crystal & symmetry & functional & theoretical band gap [eV] & observed \\
\hline
rock-salt zinc(II) oxide & #225 & HSE06 & 2.7 & ZnO (hexagonal, P63mc): band gap = 3.3 eV \\
3R-CaSi2 & R-3m & r2SCAN+rVV10 & 0.0 & band gap = 0 eV (3-layer polytype, metallic, no gap) \\
Cr3 O12 Rb1 Tl2 & #12 & HSE06 & 3.0 & - \\
Bi1 Br6 Fr3 & #84 & HSE06 & 4.2 & - \\
Ba2In & Pnma & r2SCAN & 0.0 & - \\
LiAu2Ga & P4/mmm & r2SCAN & 0.0 & - \\
Au1 H1 S1 & #39 & HSE06 & 2.6 & - \\
Br1 F2 Ge1 Na1 & #11 & HSE06 & 4.0 & - \\
CdSbS2Br & C2/m & HSE06+D3 & 2.4 & - \\
thallium tetrafluoroaluminate (TlAlF$_4$) & #140 & HSE06 & 5.5 & - \\
CdI2-type germanium diiodide & - & HSE06 & 2.6 & band gap = 2.59 eV (optical measurement) \\
sodium nitrate (NaNO$_3$) & #40 & HSE06 & 5.1 & - \\